Computed values

Y2CuGe6 (Amm2) / BEEF-vdW (remark: doubtful: it includes the strain energy of another functional's geometry) / enthalpy of formation: -0.4 eV per atom
ScNbSi (I4/mmm) / DFT-PBEsol / enthalpy of formation: -0.7 eV per atom
GaSiO3 (P-31m) / MS-B86bl (remark: doubtful: it includes the strain energy of another functional's geometry) / enthalpy of formation: -2.1 eV per atom
NaSr4B3N6 (Im-3m) / SCAN (remark: doubtful: it includes the strain energy of another functional's geometry) / enthalpy of formation: -1.3 eV per atom
LaPdAuSn2 (P21/m) / PET-OMat-S (machine-learned potential) / enthalpy of formation: -0.8 eV per atom
shcherbinaite (V2O5) / SOGGA (remark: doubtful: it includes the strain energy of another functional's geometry) / enthalpy of formation: -2.3 eV per atom [experiment: formation enthalpy -1551 kJ/mol (powder, 298 K, standard enthalpy quoted from the CRC Handbook)]
ZrNiPt7 (Fmm2) / DFT-PBEsol / enthalpy of formation: -0.5 eV per atom
PbHgSn2Se4 (Cccm) / WC (remark: doubtful: it includes the strain energy of another functional's geometry) / enthalpy of formation: -0.5 eV per atom
Ba3Sr3La2In8 (I4/mmm) / MS1 (remark: doubtful: it includes the strain energy of another functional's geometry) / enthalpy of formation: -0.5 eV per atom
CaAu2Al (Pnma) / DFT (LDA) (remark: doubtful: it includes the strain energy of another functional's geometry) / enthalpy of formation: -0.7 eV per atom
Zr4Ti3SnO16 (Pmm2) / DFT-r2SCAN / enthalpy of formation: -3.3 eV per atom
Sc3RhGaAl2Sn2 (Amm2) / r2SCAN+rVV10 / enthalpy of formation: -0.8 eV per atom
AcBr2I (Cmcm) / DFT-PBEsol / enthalpy of formation: -2.1 eV per atom
Ca4GeTe3Se2 (P1) / revTPSS (remark: doubtful: it includes the strain energy of another functional's geometry) / enthalpy of formation: -1.5 eV per atom
Ta4TiVO12 (Cm) / BEEF-vdW (remark: doubtful: it includes the strain energy of another functional's geometry) / enthalpy of formation: -2.7 eV per atom
BaPbZr2O6 (Imm2) / AM05 (remark: doubtful: it includes the strain energy of another functional's geometry) / enthalpy of formation: -2.9 eV per atom
Sb2STe2 (R-3m) / DFT (LDA) / enthalpy of formation: -0.2 eV per atom
Sn2GeSi4C3 (Cm) / vdW-DF-cx (remark: doubtful: it includes the strain energy of another functional's geometry) / enthalpy of formation: 0.3 eV per atom
Sc6Si2C (Fm-3m) / OFR2 (remark: doubtful: it includes the strain energy of another functional's geometry) / enthalpy of formation: -0.6 eV per atom
Ru4Pt2CoNiAl8 (I4/mmm) / DFT (LDA) (remark: doubtful: it includes the strain energy of another functional's geometry) / enthalpy of formation: -0.8 eV per atom
Ce2SeF4 (R-3m) / SOGGA (remark: doubtful: it includes the strain energy of another functional's geometry) / enthalpy of formation: -3.4 eV per atom
Co2Ni2Ge3Si5 (Cm) / DFT-r2SCAN / enthalpy of formation: -0.2 eV per atom
CuBSSe (Cc) / PBEsol+D3(BJ) (remark: doubtful: it includes the strain energy of another functional's geometry) / enthalpy of formation: -0.3 eV per atom
VPt2S3Se3 (Cm), two-dimensional (2D) nanosheet, 1 layer / r2SCAN+D3(BJ) / enthalpy of formation: -0.5 eV per atom
Mg2Cd4Te3Se3 (P1) / PET-OMat-S (machine-learned potential) / enthalpy of formation: -0.7 eV per atom
LiCdTi2Al2Ga2 (Fmm2) / DFT-PBEsol / enthalpy of formation: -0.3 eV per atom
Ga4Al2In2TeSe3S4 (Cm) / PET-OMat-S+D3(BJ) (machine-learned potential) / enthalpy of formation: -0.6 eV per atom
Nb2V3Al (R-3m) / RPA@r2SCAN / enthalpy of formation: -0.1 eV per atom
YGa5Al (P4/mmm) / DFT-HSE06 / enthalpy of formation: -0.3 eV per atom
Mg2PbF6 (P-31m) / DFT (LDA) (remark: doubtful: it includes the strain energy of another functional's geometry) / enthalpy of formation: -3.4 eV per atom
Bi2Fe4O9 (Pbam) / MS-B86bl (remark: not the ground state; doubtful: it includes the strain energy of another functional's geometry) / enthalpy of formation: -1.1 eV per atom
Sb2SnTe3Se2 (P1) / DFT (LDA) (remark: doubtful: it includes the strain energy of another functional's geometry) / enthalpy of formation: 0.0 eV per atom